Simulation summary

According to r²SCAN, ThCu2Sb2 (space group P-3m1) (+2.25% biaxial strain in the (0001) plane) has a lattice constant a of 4.520 angstrom, a unit-cell parameter c of 6.863 angstrom, a crystal density of 8.242 g/cm3, an average distance from each atom to its closest neighbor of 2.745 angstrom, a shortest Th–neighbor distance in the first coordination shell of 3.225 angstrom and a d_max from Th to its first coordination shell of 3.400 angstrom. At the HSE level, Zn2Si2PSb2As (space group P1) shows a lattice constant a of 5.747 angstrom, a unit-cell parameter b of 5.835 angstrom, a unit-cell parameter c of 6.973 angstrom, a crystal density of 4.689 g/cm3 and an average distance from each atom to its closest neighbor of 2.403 angstrom. Measurements on unstrained VRu (Pm-3m) find a = 2.99 Å (diffraction). According to r²SCAN, B2 VRu (space group Pm-3m) (-1.2% uniaxial strain along [111]) has a lattice constant a of 2.982 angstrom, a crystal density of 9.518 g/cm3, an average distance from each atom to its closest neighbor of 2.555 angstrom, a shortest Ru–neighbor distance in the first coordination shell of 2.555 angstrom, a d_max from Ru to its first coordination shell of 2.592 angstrom and an average transverse strain of 0.399 %. At the r²SCAN level, PtBaTeS₆ (space group P312, #149) shows a lattice constant a of 6.292 angstrom, a unit-cell parameter c of 6.967 angstrom, a crystal density of 4.536 g/cm3 and an average distance from each atom to its closest neighbor of 2.471 angstrom. According to r²SCAN, Pt₄Mg₂B (space group Cmmm, #65) (3 GPa) has a lattice constant a of 4.151 angstrom, a unit-cell parameter b of 11.83 angstrom, a unit-cell parameter c of 4.184 angstrom, a crystal density of 13.58 g/cm3, an average distance from each atom to its closest neighbor of 2.287 angstrom and a shortest B–neighbor distance in the first coordination shell of 2.075 angstrom. At the r²SCAN level, ZnAg₂GeSe₃Te (space group Cm, #8) shows a lattice constant a of 8.234 angstrom, a unit-cell parameter b of 8.047 angstrom, a unit-cell parameter c of 7.520 angstrom, a crystal density of 5.699 g/cm3 and an average distance from each atom to its closest neighbor of 2.494 angstrom. At the GGA-PBEsol level, Mn2IrNi3Ga2 (space group P-4m2) shows a lattice constant a of 3.826 angstrom, a unit-cell parameter c of 6.650 angstrom, a crystal density of 10.54 g/cm3 and an average distance from each atom to its closest neighbor of 2.513 angstrom. Measurements on YN (Fm-3m) find a = 4.877 Å (NaCl type, 296 K) and a density of 5.887 g/cm³ (X-ray). According to HSE, rocksalt YN has a lattice constant a of 4.882 angstrom, a crystal density of 5.876 g/cm3, an average distance from each atom to its closest neighbor of 2.441 angstrom, a shortest Y–neighbor distance in the first coordination shell of 2.441 angstrom and a d_max from Y to its first coordination shell of 2.441 angstrom. At the r²SCAN level, Ca2VO4 (space group I-42d) (spins ferromagnetic) shows a lattice constant a of 7.770 angstrom, a unit-cell parameter c of 6.958 angstrom, a crystal density of 3.085 g/cm3 and an average distance from each atom to its closest neighbor of 1.942 angstrom. When AuTi (Pm-3m) is measured, a = 3.254 Å (diffraction). At the r²SCAN level, CsCl-type AuTi shows a lattice constant a of 3.259 angstrom, a crystal density of 11.75 g/cm3, an average distance from each atom to its closest neighbor of 2.822 angstrom, a shortest Ti–neighbor distance in the first coordination shell of 2.822 angstrom and a d_max from Ti to its first coordination shell of 2.822 angstrom. At the r²SCAN level, MgCuZn2O4 (space group I-42m) (at 6 GPa) shows a lattice constant a of 4.409 angstrom, a unit-cell parameter c of 9.314 angstrom, a crystal density of 5.184 g/cm3, an average distance from each atom to its closest neighbor of 1.943 angstrom, a shortest Cu–neighbor distance in the first coordination shell of 1.954 angstrom and a d_max from Cu to its first coordination shell of 1.954 angstrom. At the HSE06+D3 level, C₆H₁₀F₆N₂Si (space group P2/c, #13) shows a lattice constant a of 5.540 angstrom, a unit-cell parameter b of 11.15 angstrom, a unit-cell parameter c of 9.368 angstrom, a crystal density of 1.779 g/cm3, an average distance from each atom to its closest neighbor of 1.261 angstrom and a conventional-cell β of 125.5 °. According to r²SCAN, TiPtSi2 (space group Pmmm) (-2% uniaxial strain along [010]) has a lattice constant a of 3.542 angstrom, a unit-cell parameter b of 3.726 angstrom, a unit-cell parameter c of 4.292 angstrom, a crystal density of 8.768 g/cm3, an average distance from each atom to its closest neighbor of 2.571 angstrom and a shortest Ti–neighbor distance in the first coordination shell of 2.571 angstrom. At the r²SCAN level, Sn₂Pb₃Se₅ (space group I4/mmm, #139) (ε_biax = +1% in the (001) plane) shows a lattice constant a of 4.371 angstrom, a unit-cell parameter c of 30.54 angstrom, a crystal density of 7.138 g/cm3, an average distance from each atom to its closest neighbor of 3.019 angstrom, a shortest Se–neighbor distance in the first coordination shell of 2.990 angstrom and a d_max from Se to its first coordination shell of 3.138 angstrom. According to r²SCAN, Zn₂V₃ (space group I4/mmm, #139) (uniaxial strain ε = +1.5% along [110]) has a lattice constant a of 2.529 angstrom, a unit-cell parameter c of 20.89 angstrom, a crystal density of 7.052 g/cm3, an average distance from each atom to its closest neighbor of 2.529 angstrom, a shortest V–neighbor distance in the first coordination shell of 2.529 angstrom and a d_max from V to its first coordination shell of 2.782 angstrom. At the HSE06+D3 level, C₈H₈O₂Te₂ (space group P1̄, #2) (ε_biax = +0.5% in the (001) plane) shows a lattice constant a of 4.108 angstrom, a unit-cell parameter b of 5.957 angstrom, a unit-cell parameter c of 10.46 angstrom, a crystal density of 2.603 g/cm3, an average distance from each atom to its closest neighbor of 1.240 angstrom and a shortest Te–neighbor distance in the first coordination shell of 2.066 angstrom. At the r²SCAN level, Sr4In2Zn6Sn3Ge5 (space group Fmm2) shows a lattice constant a of 9.162 angstrom, a unit-cell parameter b of 9.275 angstrom, a unit-cell parameter c of 21.77 angstrom, a crystal density of 6.074 g/cm3, an average distance from each atom to its closest neighbor of 2.778 angstrom and a shortest Zn–neighbor distance in the first coordination shell of 2.465 angstrom. At the GGA-PBEsol level, VMnIrNi (space group Pmmm) (remark: doubtful) shows a lattice constant a of 3.579 angstrom, a unit-cell parameter b of 3.656 angstrom, a unit-cell parameter c of 3.673 angstrom, a crystal density of 12.32 g/cm3 and an average distance from each atom to its closest neighbor of 2.558 angstrom. At the r²SCAN level, NiPd2 (space group C2/m) (at 16 GPa) shows a lattice constant a of 8.838 angstrom, a unit-cell parameter b of 2.677 angstrom, a unit-cell parameter c of 7.067 angstrom, a crystal density of 11.80 g/cm3, an average distance from each atom to its closest neighbor of 2.488 angstrom and an average distance from the Pd site to its first coordination shell of 2.674 angstrom. At the HSE level, Mg₂Pb₅Se₂Te₅ (space group R3m, #160) (ε_biax = +1% in the (0001) plane) shows a lattice constant a of 4.449 angstrom, a unit-cell parameter c of 75.47 angstrom, a crystal density of 7.241 g/cm3, an average distance from each atom to its closest neighbor of 3.084 angstrom, a shortest Se–neighbor distance in the first coordination shell of 2.898 angstrom and a d_max from Se to its first coordination shell of 3.144 angstrom. According to GGA-PBEsol, MgLi2SiS2Se2 (space group P1) has a lattice constant a of 5.517 angstrom, a unit-cell parameter b of 5.532 angstrom, a unit-cell parameter c of 6.818 angstrom, a crystal density of 2.782 g/cm3 and an average distance from each atom to its closest neighbor of 2.285 angstrom. At the GGA-PBEsol level, Sn₂Fe (space group Fddd, #70) (ferromagnetic order) shows a lattice constant a of 5.302 angstrom, a unit-cell parameter b of 9.258 angstrom, a unit-cell parameter c of 17.93 angstrom, a crystal density of 8.852 g/cm3 and an average distance from each atom to its closest neighbor of 2.712 angstrom. Experiment gives TiCoSi (Pnma) a = 6.1 Å (powder, Guinier X-ray diffraction, on the paper's own axes). According to r²SCAN, TiCoSi (space group Pnma) (-0.8% biaxial strain in the (001) plane) has a lattice constant a of 6.051 angstrom, a unit-cell parameter b of 3.663 angstrom, a unit-cell parameter c of 6.866 angstrom, a crystal density of 5.887 g/cm3, an average distance from each atom to its closest neighbor of 2.370 angstrom and a shortest Co–neighbor distance in the first coordination shell of 2.261 angstrom. According to r²SCAN, AgCu4NiSn2 (space group Pmm2) has a lattice constant a of 4.343 angstrom, a unit-cell parameter b of 5.604 angstrom, a unit-cell parameter c of 4.803 angstrom, a crystal density of 9.348 g/cm3 and an average distance from each atom to its closest neighbor of 2.609 angstrom. At the r2SCAN+rVV10 level, Ge₃S₂Te₄ (space group P3m1, #156) (4 GPa) shows a lattice constant a of 3.596 angstrom, a unit-cell parameter c of 18.45 angstrom, a crystal density of 6.369 g/cm3, an average distance from each atom to its closest neighbor of 2.633 angstrom, a shortest Ge–neighbor distance in the first coordination shell of 2.461 angstrom and a d_max from Ge to its first coordination shell of 2.774 angstrom. At the rev-vdW-DF2 level, VWS₂Te₂ (space group P6̄m2, #187) (NSP calculation) shows a lattice constant a of 3.345 angstrom, a unit-cell parameter c of 12.72 angstrom, a crystal density of 7.465 g/cm3 and an average distance from each atom to its closest neighbor of 2.559 angstrom. At the r²SCAN level, Zr₃HfY₄O₁₄ (space group R3̄m, #166) shows a lattice constant a of 7.408 angstrom, a unit-cell parameter c of 18.17 angstrom, a crystal density of 5.950 g/cm3, an average distance from each atom to its closest neighbor of 2.126 angstrom, a shortest O–neighbor distance in the first coordination shell of 2.059 angstrom and a d_max from O to its first coordination shell of 2.278 angstrom. According to r²SCAN, In₅PBi₄ (space group I4̄, #82) (3 GPa) has a lattice constant a of 10.16 angstrom, a unit-cell parameter c of 6.458 angstrom, a crystal density of 7.176 g/cm3, an average distance from each atom to its closest neighbor of 2.694 angstrom and a mean Bi-site bond distance (CN = 4) of 2.859 angstrom. At the r2SCAN+rVV10 level, SnMgSi₂O₆ (space group R3̄, #148) shows a lattice constant a of 4.742 angstrom, a unit-cell parameter c of 38.28 angstrom, a crystal density of 3.945 g/cm3 and an average distance from each atom to its closest neighbor of 1.830 angstrom. At the HSE level, Al₅Ga₃P₇As (space group R3m, #160) (ε_biax = -0.75% in the (0001) plane) shows a lattice constant a of 3.852 angstrom, a unit-cell parameter c of 76.34 angstrom, a crystal density of 3.229 g/cm3, an average distance from each atom to its closest neighbor of 2.363 angstrom, a shortest Ga–neighbor distance in the first coordination shell of 2.362 angstrom and a d_max from Ga to its first coordination shell of 2.367 angstrom. According to GGA-PBEsol, CoOs₄Hf₅ (space group P4/mmm, #123) (ε_biax = +3% in the (001) plane) has a lattice constant a of 3.314 angstrom, a unit-cell parameter c of 15.61 angstrom, a crystal density of 16.59 g/cm3, an average distance from each atom to its closest neighbor of 2.808 angstrom, a shortest Co–neighbor distance in the first coordination shell of 2.777 angstrom and a d_max from Co to its first coordination shell of 2.777 angstrom. According to r2SCAN+D3(BJ), TaZrHfS₆ (space group P3m1, #156) has a lattice constant a of 3.552 angstrom, a unit-cell parameter c of 17.59 angstrom, a crystal density of 5.558 g/cm3, an average distance from each atom to its closest neighbor of 2.520 angstrom, a shortest Hf–neighbor distance in the first coordination shell of 2.518 angstrom and a d_max from Hf to its first coordination shell of 2.521 angstrom.